Computed values

Task: estimate the PBE result for Te(P) (next to 3 Li and 6 Mg) in LiMgP in P-62m (16.7% Te doping).
Answer: a-axis lattice constant 6.688 Å, lattice parameter c 3.950 Å, average nearest-neighbor distance at the 9-coordinate dopant site 2.905 Å and atomic volume change ΔΩ/Ω_0 6.910 %

Task: estimate the PBE result for rocksalt SiC.
Answer: volume per atom 8.3 Å³ per atom
In experiments on SiC (24-layer polytype, R3m), the volume is 10.37 Å³/atom (diffraction).

Q: What does rev-vdW-DF2 give for Al(Ge) (site 5 of 5) in Sn3Ge5CSi3 in P3m1 (20% Al doping) (remark: doubtful)?
A: The average nearest-neighbor distance at the 4-coordinate dopant site is 2.537 Å.

Task: estimate the HSE06@PBE result for a sheet of Pb3SnO4 in Pmm2 (1 layer) (remark: doubtful).
Answer: ionization energy 5.56 eV

Task: estimate the TPSS result for neutral Va(S) in MnS in R-3m (Mn-rich limit, 28-atom supercell) (remark: doubtful: it includes the strain energy of another functional's geometry).
Answer: energy of formation 1.90 eV

Task: estimate the PBEsol result for the (100) surface of TiAg4S4 in I-42m (5.9 Å thick).
Answer: theoretical energy band gap 1.31 eV

Task: estimate the PBEsol result for O(N) (site 2 of 6) in Al5InN6 in P3m1 (16.7% O doping) (remark: doubtful).
Answer: total spin magnetic moment of the cell 0.100 μB and largest single-site spin moment (m_max) 0.020 μB

Q: What does PBE+D3(BJ) give for a sheet of Ga3Te2Se in Cm (1 layer)?
A: The E_f is -0.30 eV/atom.

Task: estimate the rev-vdW-DF2 result for neutral Se(Ta) in TaWSe4 in P-6m2 (supercell size: 24 atoms).
Answer: mean outward relaxation of the nearest neighbours around the defect 0.121 Å and maximum change in position of a host atom 0.153 Å

Q: What does MACE-MPA-0 (machine-learned potential) give for SrPbS2O8 in Pmc21?
A: The volume per atom is 13.7 Å³ per atom.

Task: estimate the AM05 result for the (001) surface of PdSb2 in Pa-3 (6.5 Å film) (remark: doubtful: it includes the strain energy of another functional's geometry).
Answer: surface energy γ 0.77 J m⁻²

Q: What does PBE give for the (110) surface of ordered Sc0.5Ga0.25Al0.25N in P4/mmm (4.3 Å thick)?
A: The theoretical smallest valence-to-conduction band gap at the same k-point is 0.465 eV.